Relaxed structures from a DFT study of interstitial Ru in PbZrO3 (Pbam)

They can include metastable forms and reference structures, such as a clean host or a free molecule. Learned potentials proposed many of the starting structures, and made any amorphous part.

A periodic cell (O48Pb16RuZr16, charge +2), relaxed in r2SCAN with forces of up to 0.12 eV/Å left:
81
Lattice="-5.9157 0 8.2202 5.9157 0 8.2202 0 11.8259 0" pbc="T T T"
O -0.155 8.989 1.795
O 0.231 2.78 1.909
Zr 1.441 4.474 2.03
Zr -1.412 7.393 2.07
O 0.007 5.911 2.219
O -0.068 11.782 2.417
Ru 2.956 0.007 4.109
Pb 0.965 1.738 4.112
O -1.263 1.876 4.109
O 1.616 4.001 4.108
Pb -1.811 4.519 4.107
Pb 1.803 7.415 4.114
O -1.637 7.72 4.108
O 1.566 10.172 4.108
Pb -1.261 10.489 4.107
O 2.957 5.92 5.683
O -2.963 0.009 5.843
O -2.958 5.918 5.816
O -0.069 11.781 5.802
O 0.013 5.916 5.996
Zr -1.411 7.394 6.148
O 2.954 0.008 6.243
Zr -1.549 1.46 6.193
Zr 4.426 1.5 6.199
Zr 1.442 4.474 6.186
Zr 1.485 10.341 6.198
Zr -4.375 10.38 6.193
O 0.23 2.781 6.306
O -2.795 3.072 6.405
O 3.16 3.117 6.435
O 2.748 8.721 6.433
O -3.128 8.767 6.405
O -0.154 8.989 6.421
O -1.171 1.142 8.186
Pb -4.673 1.543 8.248
Pb 1.241 1.54 8.188
Pb -1.749 4.384 8.182
O -4.139 4.789 8.223
O 1.776 4.792 8.214
O -1.781 7.051 8.223
O 4.135 7.054 8.214
Pb -4.17 7.456 8.184
Pb -1.246 10.301 8.248
Pb 4.668 10.298 8.191
O -4.752 10.7 8.185
O 4.746 1.141 8.252
Pb 4.166 4.383 8.254
Pb 1.745 7.455 8.255
O 1.165 10.698 8.25
O 0.148 2.855 10.013
O -2.753 3.12 10.003
O 3.122 3.074 10.031
O -3.165 8.725 10.002
O 2.789 8.768 10.033
O -0.236 9.062 10.132
O -2.961 0.008 10.194
Zr -1.49 1.5 10.238
Zr 4.369 1.461 10.244
Zr -4.432 10.341 10.238
Zr 1.544 10.38 10.244
Zr 1.406 4.447 10.29
Zr -1.447 7.367 10.251
O -0.015 5.929 10.44
O 2.957 0.006 10.594
O 0.065 0.063 10.634
O 2.954 5.922 10.621
O -2.961 5.922 10.755
Pb 1.257 1.352 12.33
O -1.572 1.67 12.329
O 1.633 4.122 12.328
Pb -1.809 4.425 12.325
Pb 1.806 7.322 12.33
O -1.62 7.842 12.329
O 1.257 9.967 12.328
Pb -0.973 10.102 12.324
O 0.064 0.062 14.02
O -0.01 5.933 14.219
Zr 1.407 4.448 14.367
Zr -1.445 7.367 14.407
O -0.237 9.063 14.528
O 0.148 2.854 14.644

A periodic cell (O48Pb16RuZr16, charge +2, atomic moments summing to 1.9 μB), relaxed in r2SCAN with forces of up to 0.12 eV/Å left:
81
Lattice="-5.9157 0 8.2202 5.9157 0 8.2202 0 11.8259 0" pbc="T T T"
O -0.158 8.993 1.777
O 0.183 2.82 1.888
Zr 1.428 4.487 2.022
Zr 1.456 10.319 2.024
Zr -1.422 7.395 2.072
O 0.005 5.931 2.21
O -0.066 11.797 2.406
Ru 2.956 0.007 4.108
O -1.4 1.85 4.109
Pb 0.923 1.81 4.109
O 1.611 4.108 4.108
Pb -1.816 4.502 4.106
Pb 1.815 7.38 4.113
O -1.651 7.752 4.109
O 1.556 10.156 4.108
Pb -1.3 10.534 4.107
O 2.958 5.918 5.732
O -2.958 5.918 5.797
O -0.066 11.796 5.813
O -2.961 0.008 5.881
O 0.011 5.936 6.006
O 2.957 0.005 6.142
Zr -1.421 7.395 6.146
Zr -1.559 1.472 6.2
Zr 4.455 1.523 6.193
Zr 1.429 4.486 6.195
Zr 1.456 10.318 6.193
Zr -4.363 10.369 6.201
O 0.18 2.823 6.33
O -2.811 3.073 6.44
O 3.139 3.101 6.423
O 2.768 8.736 6.42
O -3.114 8.764 6.437
O -0.159 8.993 6.44
O -1.188 1.128 8.202
O 4.728 1.128 8.235
Pb 1.234 1.54 8.18
Pb -1.749 4.392 8.199
Pb 4.167 4.391 8.237
O -4.14 4.802 8.217
O 1.776 4.802 8.22
O -1.781 7.04 8.217
O 4.135 7.04 8.22
Pb -4.172 7.449 8.2
Pb 1.744 7.448 8.239
Pb 4.674 10.3 8.183
O -4.734 10.714 8.201
O 1.183 10.713 8.234
Pb -4.68 1.542 8.254
Pb -1.24 10.301 8.256
O 0.152 2.85 9.995
O -2.773 3.105 10.016
O 3.108 3.077 9.999
O -3.144 8.741 10.014
O 2.805 8.768 9.998
O -0.186 9.02 10.108
Zr -1.461 1.523 10.244
Zr 4.357 1.472 10.236
Zr -1.434 7.355 10.243
Zr 1.554 10.369 10.236
O -2.962 0.01 10.294
Zr 1.416 4.446 10.291
O -0.014 5.908 10.431
O 0.062 0.047 10.623
O 2.957 0.007 10.556
O 2.954 5.923 10.64
O -2.962 5.923 10.705
Pb 1.297 1.304 12.329
O -1.562 1.685 12.329
O 1.646 4.09 12.328
Pb -1.821 4.46 12.325
Pb 1.81 7.338 12.331
O -1.615 7.734 12.329
Pb -0.929 10.031 12.328
O 1.394 9.993 12.328
O 0.062 0.047 14.031
O -0.008 5.913 14.227
Zr 1.417 4.446 14.366
Zr -1.433 7.354 14.416
O -0.189 9.023 14.549
O 0.152 2.85 14.66

A periodic cell (O48Pb16RuZr16, charge +4, atomic moments summing to 1.9 μB), relaxed in r2SCAN with forces of up to 0.20 eV/Å left:
81
Lattice="-5.9157 0 8.2202 5.9157 0 8.2202 0 11.8259 0" pbc="T T T"
O 0.2 2.855 1.909
O -0.277 9.096 1.854
Zr 1.488 4.591 2.116
Zr -1.438 7.365 2.061
O 0.064 5.991 2.186
O 0.079 0.095 2.252
O -1.374 1.782 4.141
O 1.634 4.133 4.138
Pb -1.773 4.38 4.134
Pb 1.842 7.428 4.133
O -1.583 7.787 4.111
O 1.268 10.025 4.088
Pb -1.172 10.234 4.122
Pb 1.131 1.517 4.639
O -2.978 5.952 5.802
O 2.94 5.972 5.796
O -0.075 11.818 5.821
O 2.693 0.223 5.969
Zr 4.294 1.471 6.137
O -0.044 5.862 6.091
Zr -1.421 7.367 6.145
Zr -4.406 10.22 6.131
O -3.17 0.145 6.207
Zr -1.612 1.454 6.205
Zr 1.456 4.524 6.18
Zr 1.502 10.298 6.164
O 0.314 2.719 6.315
O 3.23 3.195 6.314
O -2.717 3.15 6.414
O -3.057 8.783 6.417
O 2.824 8.791 6.355
O -0.181 9.026 6.366
Pb -4.787 1.199 7.658
O -1.138 1.183 8.213
O 4.645 1.264 8.199
Pb 4.215 4.349 8.244
Pb -1.745 4.418 8.211
O -4.097 4.815 8.242
O 1.843 4.777 8.231
O -1.769 7.038 8.223
O 4.142 7.074 8.22
Pb -4.139 7.396 8.183
Pb 1.756 7.408 8.221
Pb -1.222 10.297 8.208
Pb 4.669 10.285 8.191
O -4.751 10.596 8.202
O 1.19 10.674 8.205
Pb 1.268 1.433 8.275
O -2.909 2.938 10.07
O 0.158 2.885 10.069
O 3.16 3.098 10.078
O -3.15 8.7 10.076
O 2.723 8.678 10.072
O -0.254 9.076 10.101
Ru -4.374 1.5 10.236
Zr -4.448 10.219 10.245
O -3.046 0.082 10.336
Zr 4.315 1.435 10.298
Zr -1.353 1.5 10.276
Zr 1.473 4.459 10.286
Zr -1.379 7.348 10.261
Zr 1.542 10.334 10.256
O 0.149 6.022 10.42
O 2.986 11.772 10.376
O 0.021 0.014 10.553
O -2.856 5.865 10.643
O 3.016 5.901 10.685
Pb 1.773 7.312 12.24
Pb -1.147 10.194 12.22
O -1.284 1.791 12.337
O 1.663 4.07 12.343
O -1.604 7.772 12.323
O 1.27 10.053 12.323
Pb 1.181 1.538 12.36
Pb -1.743 4.429 12.468
O 0.005 0.058 14.249
O -0.049 5.843 14.23
Zr 1.461 4.484 14.4
Zr -1.408 7.364 14.397
O 0.273 2.758 14.523
O -0.169 8.992 14.588

A periodic cell (O48Pb16RuZr16, charge +4, atomic moments summing to 3.7 μB), relaxed in r2SCAN with forces of up to 0.11 eV/Å left:
81
Lattice="-5.9157 0 8.2202 5.9157 0 8.2202 0 11.8259 0" pbc="T T T"
O 0.192 2.87 1.919
O -0.288 9.134 1.868
Zr 1.463 4.621 2.112
Zr -1.445 7.391 2.055
O 0.073 6.03 2.182
O 0.164 0.172 2.257
O -1.388 1.765 4.124
O 1.61 4.166 4.138
Pb -1.787 4.388 4.128
Pb 1.848 7.431 4.148
O -1.595 7.795 4.111
O 1.276 10.04 4.086
Pb -1.165 10.232 4.16
Pb 1.254 1.556 4.766
O -2.956 5.918 5.819
O 2.957 5.945 5.814
O -0.033 -0.001 5.893
O 2.806 0.114 6.047
O -3.079 0.058 6.114
O -0.067 5.865 6.123
Zr -1.437 7.379 6.142
Zr -4.396 10.231 6.128
Zr -1.585 1.446 6.172
Zr 4.336 1.464 6.158
Zr 1.433 4.532 6.184
Zr 1.515 10.299 6.172
O 3.149 3.131 6.317
O 2.799 8.75 6.347
O -0.201 9.032 6.342
O 0.236 2.785 6.387
O -2.777 3.1 6.402
O -3.085 8.749 6.417
Pb -4.675 1.272 7.565
Pb -1.735 4.465 8.129
O -1.172 1.158 8.224
O 4.68 1.244 8.21
Pb 4.187 4.362 8.225
O -4.108 4.798 8.24
O 1.837 4.796 8.234
O -1.781 7.023 8.224
O 4.143 7.074 8.224
Pb -4.157 7.39 8.171
Pb 1.744 7.41 8.222
Pb -1.22 10.306 8.194
Pb 4.68 10.334 8.165
O -4.74 10.597 8.203
O 1.183 10.636 8.217
Pb 1.243 1.44 8.278
O -2.987 2.863 10.094
O 0.143 2.888 10.065
O 3.132 3.088 10.055
O -3.168 8.669 10.078
O 2.71 8.658 10.08
O -0.261 9.074 10.109
Zr -4.428 10.199 10.238
O -3.037 0.077 10.343
Ru -4.374 1.51 10.267
Zr -1.335 1.465 10.281
Zr 4.302 1.462 10.29
Zr 1.459 4.47 10.282
Zr -1.385 7.351 10.263
Zr 1.553 10.324 10.258
O 0.15 6.033 10.418
O 3.01 11.758 10.366
O 0.052 0.022 10.566
O -2.842 5.835 10.64
O 3.032 5.892 10.674
Pb 1.764 7.32 12.231
Pb 1.185 1.543 12.337
O -1.323 1.78 12.326
O 1.667 4.086 12.329
O -1.621 7.763 12.324
O 1.277 10.013 12.318
Pb -1.138 10.195 12.252
Pb -1.747 4.434 12.494
O 0.04 0.064 14.183
O -0.037 5.876 14.222
Zr 1.44 4.486 14.389
Zr -1.413 7.378 14.404
O 0.186 2.829 14.463
O -0.192 9.016 14.574

A periodic cell (O48Pb16RuZr16), relaxed in r2SCAN with forces of up to 0.15 eV/Å left:
81
Lattice="-5.9157 0 8.2202 5.9157 0 8.2202 0 11.8259 0" pbc="T T T"
O -0.219 9.028 1.842
O 0.053 2.959 1.877
Zr 1.431 4.466 2.075
Zr -1.419 7.386 2.057
O 0.073 6 2.224
O 0.022 11.816 2.269
Pb 1.804 7.404 4.05
O -1.43 1.792 4.124
Pb -1.789 4.42 4.075
O -1.623 7.773 4.112
O 1.298 9.998 4.111
O 1.627 4.153 4.158
Pb -1.137 10.326 4.167
Pb 1.446 1.619 4.63
O -2.878 5.843 5.794
O 3.022 5.879 5.824
O 0.01 0.003 5.873
O 3.012 11.748 5.999
Zr -1.518 1.454 6.134
O 0.038 5.987 6.075
Zr -4.382 10.279 6.125
O -2.9 11.734 6.065
Zr 4.392 1.465 6.178
Zr 1.414 4.523 6.206
Zr -1.437 7.39 6.161
Zr 1.54 10.327 6.173
O -3.192 8.652 6.345
O 3.072 3.048 6.43
O 2.741 8.695 6.399
O -0.239 9.054 6.354
O 0.072 2.941 6.482
O -2.858 3.024 6.471
Pb -4.54 1.355 7.676
O -1.196 1.127 8.232
O 4.689 1.162 8.191
Pb 4.181 4.312 8.223
Pb -1.775 4.381 8.151
O -4.157 4.83 8.223
O 1.784 4.819 8.244
O -1.796 7.076 8.223
O 4.152 7.076 8.226
Pb -4.2 7.427 8.247
Pb 1.746 7.447 8.239
Pb -1.219 10.35 8.208
Pb 4.714 10.353 8.248
O -4.701 10.539 8.182
O 1.183 10.643 8.216
Pb 1.19 1.542 8.309
O 0.14 2.865 10.048
O 3.088 3.05 10.002
O -2.864 3.056 10.058
O -3.21 8.645 10.107
O 2.747 8.701 10.053
O -0.225 9.045 10.067
Ru -4.329 1.459 10.267
Zr -1.549 1.457 10.285
Zr 4.427 1.471 10.28
Zr 1.428 4.459 10.284
Zr -1.415 7.387 10.269
Zr -4.406 10.33 10.267
Zr 1.551 10.364 10.265
O 0.06 5.974 10.445
O -2.859 11.685 10.404
O 2.982 11.806 10.387
O 0.058 0.047 10.612
O -2.899 5.874 10.67
O 3.011 5.878 10.663
Pb 1.156 1.479 12.232
O -1.34 1.809 12.329
O 1.659 4.083 12.33
Pb 1.794 7.37 12.309
O -1.637 7.758 12.332
O 1.323 9.977 12.307
Pb -1.165 10.315 12.328
Pb -1.787 4.487 12.378
O 0.052 0.039 14.021
O 0.072 6.011 14.197
Zr 1.41 4.484 14.376
Zr -1.429 7.396 14.396
O 0.053 2.967 14.557
O -0.244 9.064 14.551

A periodic cell (O48Pb16RuZr16, charge -2), relaxed in r2SCAN with forces of up to 0.15 eV/Å left:
81
Lattice="-5.9157 0 8.2202 5.9157 0 8.2202 0 11.8259 0" pbc="T T T"
O 0.023 2.995 1.82
O -0.282 9.072 1.799
Zr 1.42 4.459 2.013
Zr -1.418 7.415 2.032
O 0.114 6.059 2.189
Zr 1.544 10.391 2.258
O -0.001 0.052 2.418
Pb 1.056 1.566 4.093
O -1.901 1.718 4.095
O 1.711 4.235 4.096
Pb -1.84 4.434 4.097
Pb 1.73 7.351 4.099
O -1.648 7.787 4.096
O 0.865 9.611 4.096
Pb -1.333 10.302 4.071
O -2.883 5.867 5.719
O -0.012 0.042 5.774
O 3.089 5.833 5.886
Zr 1.539 10.392 5.934
O 0.107 6.051 6.003
Zr -1.531 1.488 6.14
Zr 4.418 1.518 6.164
Zr 1.413 4.457 6.179
Zr -1.419 7.419 6.157
O 2.718 8.678 6.223
Zr -4.369 10.373 6.233
O 3.056 11.794 6.218
O -3.186 8.701 6.348
O -2.872 11.759 6.251
O 0.022 2.994 6.378
O 3.067 3.069 6.445
O -0.251 9.046 6.414
O -2.895 3.03 6.509
Pb -4.683 1.415 8.101
Pb 1.702 7.496 8.117
Pb -1.219 10.405 8.141
O 1.211 10.626 8.122
O -1.165 1.167 8.177
O 4.744 1.175 8.236
Pb -1.742 4.332 8.241
Pb 4.169 4.34 8.166
O -4.166 4.907 8.207
O 1.754 4.9 8.205
O -1.794 7.141 8.198
O 4.125 7.137 8.216
Pb 1.23 1.401 8.311
Pb -4.207 7.497 8.286
Pb 4.694 10.417 8.271
O -4.704 10.612 8.294
O 0.036 3.036 9.897
O 3.017 3.029 9.909
O -2.863 3.052 9.944
O 2.713 8.69 10.075
O -0.221 9.08 10.113
Zr -1.497 1.52 10.249
Zr 1.423 4.453 10.243
Zr -1.419 7.358 10.223
O -3.208 8.669 10.193
Zr 1.546 10.374 10.184
O 3.072 11.732 10.162
O -2.838 11.776 10.192
Zr 4.385 1.496 10.272
O 0.25 0.253 10.366
O 0.132 6.052 10.397
O -2.818 5.824 10.53
O 3.038 5.866 10.697
Ru -2.711 0.131 12.314
Pb 1.296 1.298 12.328
O -1.241 1.862 12.318
O 1.641 4.064 12.316
Pb -1.806 4.533 12.333
Pb 1.833 7.35 12.302
O -1.567 7.604 12.317
Pb -1.069 9.957 12.319
O 1.494 10.335 12.315
O 0.11 6.029 14.235
O 0.226 0.229 14.269
Zr 1.427 4.457 14.389
Zr -1.418 7.362 14.411
O -0.208 9.067 14.517
O 0.054 3.017 14.732

A periodic cell (O48Pb16RuZr16, charge -4), relaxed in r2SCAN with forces of up to 0.42 eV/Å left:
81
Lattice="-5.9157 0 8.2202 5.9157 0 8.2202 0 11.8259 0" pbc="T T T"
O 0.091 2.928 1.847
O -0.297 9.051 1.829
Zr 1.434 4.46 2.02
Zr -1.44 7.393 2.003
Zr -1.53 1.479 2.136
O 0.065 6.002 2.232
O -0.004 0.015 2.278
Zr 1.54 10.391 2.311
Pb -1.423 10.287 3.982
O -2.241 1.574 4.093
Pb 0.898 1.709 4.102
O 1.64 4.159 4.12
Pb 1.749 7.304 4.067
O -1.683 7.811 4.125
O 0.917 9.563 4.12
Pb -1.834 4.461 4.174
O -3.001 5.937 5.695
O 2.979 5.908 5.829
Zr 1.563 10.386 5.918
O -0.056 5.869 6.009
O -0.152 11.668 5.987
Zr -1.484 1.495 6.065
O 2.884 0.131 6.248
Zr 4.429 1.489 6.164
Zr 1.439 4.478 6.216
Zr -1.455 7.389 6.183
Zr -4.364 10.401 6.201
O 2.812 8.747 6.338
O -3.061 0.162 6.357
O -2.687 3.202 6.384
O 3.228 3.178 6.415
O 0.223 2.859 6.481
O -3.04 8.806 6.523
O -0.101 8.837 6.512
Pb -1.116 10.43 8.034
Pb 1.585 7.726 8.133
O 4.742 1.213 8.239
O -1.207 1.286 8.183
Pb -1.697 4.316 8.237
Pb 4.179 4.361 8.237
O -4.184 4.821 8.201
O 1.786 4.817 8.234
O -1.825 6.993 8.215
O 4.236 7.076 8.211
O 1.301 10.525 8.17
Pb -4.624 1.318 8.263
Pb 1.205 1.409 8.281
Pb -4.211 7.618 8.268
Pb 4.686 10.487 8.329
O -4.693 10.594 8.299
O 3.09 3.063 9.949
O -0.118 8.879 9.854
O 0.128 2.941 9.994
O -2.816 3.094 9.953
O -3.2 8.675 10.127
O 2.717 8.658 10.075
O 3.106 11.655 10.14
Zr -1.43 7.364 10.24
O -2.894 11.815 10.196
Zr -1.505 1.511 10.281
Zr 1.429 4.459 10.259
Zr 1.478 10.371 10.3
O 0.136 0.123 10.375
O 0.043 5.947 10.462
O -2.904 5.85 10.606
O 3.002 5.882 10.73
Pb 1.796 7.468 12.242
Ru -2.901 0.203 12.335
O -1.255 1.887 12.33
O 1.657 4.011 12.324
O -1.623 7.697 12.303
Pb -1.023 10.188 12.291
Pb 1.31 1.536 12.442
Pb -1.802 4.484 12.396
O 2.025 10.197 12.38
O -0.066 5.838 14.181
O 0.01 11.786 14.186
Zr 1.415 4.47 14.412
Zr -1.425 7.412 14.392
O -0.035 8.905 14.515
O 0.286 2.782 14.596

A periodic cell (O48Pb16RuZr16, charge -3, atomic moments summing to 0.6 μB), relaxed in r2SCAN with forces of up to 0.18 eV/Å left:
81
Lattice="-5.9157 0 8.2202 5.9157 0 8.2202 0 11.8259 0" pbc="T T T"
O -0.308 9.074 1.816
O 0.06 2.933 1.912
Zr 1.436 4.448 2.03
Zr -1.426 7.395 2.015
O 0.099 6.028 2.214
Zr 1.531 10.405 2.3
O -0.026 0.035 2.384
Pb 1.749 7.32 4.049
Pb -1.38 10.296 3.97
O -2.119 1.622 4.071
Pb 0.964 1.668 4.131
O 1.661 4.169 4.127
O -1.671 7.796 4.113
O 0.871 9.58 4.11
Pb -1.837 4.464 4.198
O -3.002 5.939 5.712
O 2.981 5.906 5.861
Zr 1.548 10.394 5.913
O -0.175 11.666 5.934
O -0.064 5.87 6.001
Zr -1.484 1.498 6.103
O 2.91 0.108 6.25
Zr 4.437 1.493 6.167
Zr 1.43 4.49 6.217
Zr -1.449 7.401 6.17
Zr -4.366 10.391 6.216
O -3.11 0.197 6.294
O 2.823 8.761 6.298
O -2.692 3.198 6.396
O 3.211 3.166 6.424
O 0.198 2.88 6.514
O -3.047 8.818 6.485
O -0.093 8.841 6.503
Pb 1.649 7.682 8.105
Pb -1.122 10.407 8.061
O 1.278 10.521 8.141
O -1.196 1.219 8.182
O 4.787 1.192 8.234
Pb -4.592 1.351 8.235
Pb 4.157 4.388 8.226
O -4.192 4.82 8.209
O 1.786 4.848 8.234
O -1.815 7.05 8.221
O 4.189 7.085 8.216
Pb 1.224 1.476 8.289
Pb -1.701 4.337 8.263
Pb -4.19 7.567 8.282
Pb 4.7 10.451 8.257
O -4.707 10.641 8.311
O 0.094 2.97 9.939
O 3.033 3.024 9.894
O -2.829 3.068 9.951
O -0.164 8.972 9.995
O 2.709 8.654 10.085
O 3.109 11.67 10.105
Zr -1.421 7.368 10.249
O -3.225 8.665 10.172
Zr 1.524 10.4 10.231
O -2.877 11.799 10.198
Zr -1.488 1.497 10.275
Zr 4.368 1.487 10.289
Zr 1.432 4.459 10.271
O 0.166 0.126 10.405
O 0.076 5.986 10.451
O -2.883 5.836 10.582
O 3.025 5.863 10.711
Pb 1.81 7.452 12.212
Ru -2.849 0.176 12.332
O -1.276 1.871 12.328
O 1.654 4.012 12.319
O -1.62 7.645 12.318
O 1.799 10.23 12.341
Pb -1.813 4.486 12.398
Pb -1.052 10.104 12.35
Pb 1.344 1.464 12.477
O -0.064 5.828 14.209
O -0.008 11.766 14.178
Zr 1.427 4.46 14.409
Zr -1.416 7.379 14.4
O 0.298 2.763 14.592
O -0.051 8.909 14.56

A periodic cell (O48Pb16RuZr16, charge -1, atomic moments summing to 0.9 μB), relaxed in r2SCAN with forces of up to 0.14 eV/Å left:
81
Lattice="-5.9157 0 8.2202 5.9157 0 8.2202 0 11.8259 0" pbc="T T T"
O 0.022 2.992 1.817
O -0.267 9.089 1.82
Zr 1.414 4.466 2.013
Zr -1.41 7.413 2.042
Zr 1.508 10.371 2.109
O 0.116 6.059 2.183
O 0.016 0.07 2.418
Pb 1.052 1.63 4.093
O -1.859 1.706 4.095
O 1.699 4.22 4.097
Pb -1.832 4.425 4.099
Pb 1.759 7.4 4.098
O -1.613 7.792 4.097
O 1.081 9.804 4.095
Pb -1.244 10.349 4.075
O -2.883 5.875 5.723
O 0.009 0.064 5.778
O 3.077 5.844 5.86
O 0.111 6.054 6.011
Zr -1.533 1.484 6.147
Zr -1.412 7.416 6.148
Zr 1.503 10.372 6.081
Zr 4.4 1.506 6.164
Zr 1.41 4.464 6.18
Zr -4.357 10.365 6.211
O -2.868 11.751 6.248
O 3.038 11.767 6.235
O 2.722 8.69 6.277
O 0.022 2.992 6.382
O 3.059 3.06 6.444
O -3.178 8.701 6.357
O -0.247 9.07 6.39
O -2.896 3.029 6.502
Pb -4.697 1.444 8.079
O -1.173 1.154 8.189
O 4.741 1.154 8.225
Pb -1.745 4.328 8.234
Pb 4.169 4.333 8.174
O -4.161 4.896 8.201
O 1.758 4.893 8.212
O -1.782 7.125 8.196
O 4.136 7.125 8.219
Pb -4.197 7.448 8.245
Pb 1.713 7.449 8.161
Pb -1.264 10.393 8.184
Pb 4.647 10.401 8.228
O 1.172 10.629 8.159
Pb 1.213 1.439 8.332
O -4.746 10.621 8.255
O 0.037 3.013 9.923
O 3.015 3.026 9.911
O -2.864 3.051 9.956
O -3.2 8.685 10.136
O 2.726 8.69 10.066
O -0.213 9.072 10.122
Zr -1.516 1.507 10.249
Zr -1.421 7.358 10.222
Zr 1.558 10.366 10.202
O 3.072 11.727 10.167
O -2.867 11.758 10.175
Zr 4.383 1.489 10.264
Zr 1.42 4.448 10.253
O 0.226 0.23 10.4
O 0.124 6.044 10.414
O -2.837 5.841 10.557
O 3.038 5.873 10.694
Ru -2.767 0.087 12.315
Pb 1.281 1.306 12.324
O -1.302 1.813 12.316
O 1.648 4.068 12.316
Pb -1.818 4.524 12.325
Pb 1.839 7.332 12.305
O -1.608 7.645 12.317
Pb -1.007 9.969 12.319
O 1.496 10.319 12.315
O 0.209 0.215 14.23
O 0.11 6.03 14.22
Zr 1.421 4.451 14.379
Zr -1.42 7.36 14.412
O -0.206 9.065 14.505
O 0.047 3.001 14.707

A periodic cell (O48Pb16RuZr16, charge +1, atomic moments summing to 1 μB), relaxed in r2SCAN with forces of up to 0.12 eV/Å left:
81
Lattice="-5.9157 0 8.2202 5.9157 0 8.2202 0 11.8259 0" pbc="T T T"
O -0.146 8.987 1.796
O 0.184 2.823 1.877
Zr 1.425 4.481 2.026
Zr -1.415 7.402 2.068
O 0.001 5.925 2.213
O -0.07 11.792 2.398
Ru 2.955 0.007 4.108
O -1.405 1.835 4.109
Pb 0.97 1.763 4.108
O 1.624 4.106 4.108
Pb -1.819 4.503 4.106
Pb 1.82 7.392 4.114
O -1.651 7.753 4.108
O 1.545 10.161 4.107
Pb -1.269 10.52 4.108
O 2.958 5.919 5.739
O -2.958 5.919 5.787
O -0.071 11.791 5.821
O -2.962 0.009 5.905
O 0.007 5.93 6.003
Zr -1.414 7.402 6.149
Zr -1.555 1.474 6.192
Zr 4.415 1.49 6.188
Zr 1.426 4.48 6.191
Zr -4.366 10.368 6.191
Zr 1.496 10.351 6.187
O 2.955 0.007 6.254
O 0.182 2.825 6.341
O -2.808 3.079 6.438
O 3.138 3.108 6.422
O 2.769 8.73 6.42
O -3.116 8.76 6.435
O -0.147 8.987 6.42
O -1.174 1.141 8.196
O 4.743 1.141 8.242
Pb -4.689 1.531 8.24
Pb 1.225 1.528 8.197
Pb -1.75 4.382 8.207
Pb 4.166 4.382 8.229
O -4.143 4.803 8.217
O 1.773 4.802 8.221
O -1.778 7.04 8.216
O 4.138 7.04 8.221
Pb -4.171 7.459 8.208
Pb 1.745 7.459 8.23
Pb -1.23 10.312 8.24
Pb 4.684 10.309 8.198
O -4.749 10.7 8.195
O 1.169 10.699 8.24
O 0.141 2.855 10.016
O -2.775 3.11 10.016
O 3.11 3.082 10.001
O -3.143 8.734 10.014
O 2.803 8.762 10
O -0.187 9.018 10.097
O -2.961 0.008 10.183
Zr -1.501 1.49 10.25
Zr 4.361 1.474 10.245
Zr -1.431 7.362 10.246
Zr -4.42 10.351 10.249
Zr 1.55 10.367 10.245
Zr 1.409 4.439 10.288
O -0.01 5.914 10.434
O 2.956 0.007 10.531
O 0.067 0.052 10.615
O 2.954 5.922 10.649
O -2.962 5.922 10.698
Pb 1.267 1.321 12.329
O -1.553 1.681 12.329
O 1.646 4.089 12.329
Pb -1.826 4.448 12.326
Pb 1.814 7.337 12.331
O -1.629 7.737 12.329
O 1.399 10.008 12.328
Pb -0.975 10.079 12.328
O 0.066 0.051 14.038
O -0.005 5.918 14.224
Zr 1.41 4.439 14.369
Zr -1.43 7.361 14.412
O 0.14 2.856 14.641
O -0.19 9.02 14.559

A periodic cell (O48Pb16RuZr16, charge +3, atomic moments summing to 1 μB), relaxed in r2SCAN:
81
Lattice="-5.9157 0 8.2202 5.9157 0 8.2202 0 11.8259 0" pbc="T T T"
O 0.111 2.93 1.905
O -0.273 9.098 1.869
Zr 1.441 4.542 2.107
Zr -1.432 7.374 2.06
O 0.08 6.017 2.189
O 0.079 0.086 2.262
O -1.403 1.786 4.144
O 1.642 4.152 4.141
Pb -1.776 4.376 4.13
Pb 1.829 7.399 4.091
O -1.59 7.787 4.111
O 1.278 10.011 4.09
Pb -1.153 10.252 4.087
Pb 1.149 1.527 4.617
O -2.984 5.957 5.798
O 2.935 5.977 5.804
O -0.065 11.82 5.809
O 2.714 0.206 5.967
Zr 4.3 1.467 6.142
O -0.052 5.859 6.08
Zr -1.423 7.371 6.146
Zr -4.398 10.229 6.133
O -3.146 0.129 6.209
Zr -1.604 1.448 6.199
Zr 1.45 4.526 6.184
Zr 1.507 10.3 6.159
O 0.317 2.72 6.301
O 3.222 3.189 6.314
O -2.719 3.148 6.419
O -3.055 8.783 6.423
O 2.834 8.801 6.383
O -0.168 9.012 6.375
Pb -4.776 1.224 7.687
O -1.128 1.184 8.214
O 4.632 1.251 8.194
Pb 4.215 4.341 8.249
Pb -1.762 4.4 8.23
O -4.103 4.818 8.238
O 1.823 4.776 8.232
O -1.767 7.039 8.222
O 4.148 7.082 8.221
Pb -4.147 7.396 8.194
Pb 1.764 7.419 8.216
Pb -1.225 10.298 8.209
Pb 4.685 10.288 8.208
O -4.747 10.568 8.205
O 1.189 10.679 8.206
Pb 1.256 1.449 8.291
O -2.91 2.942 10.069
O 0.142 2.883 10.076
O 3.127 3.089 10.065
O -3.163 8.676 10.08
O 2.722 8.681 10.068
O -0.261 9.082 10.111
Ru -4.376 1.494 10.243
Zr -4.403 10.253 10.246
Zr -1.395 1.458 10.285
Zr 4.342 1.467 10.292
Zr 1.454 4.451 10.284
Zr -1.389 7.341 10.26
Zr 1.557 10.351 10.255
O -2.958 11.814 10.339
O 0.14 6.021 10.431
O 3.011 11.769 10.373
O 0.049 0.028 10.559
O -2.867 5.861 10.64
O 3.013 5.901 10.678
Pb 1.782 7.315 12.236
Pb -1.143 10.197 12.21
O -1.279 1.788 12.338
O 1.663 4.072 12.343
O -1.613 7.773 12.322
O 1.285 10.059 12.322
Pb 1.174 1.539 12.351
Pb -1.767 4.429 12.447
O -0.05 5.85 14.231
O 0.028 0.073 14.258
Zr 1.454 4.486 14.4
Zr -1.412 7.372 14.391
O 0.261 2.773 14.532
O -0.164 8.991 14.577
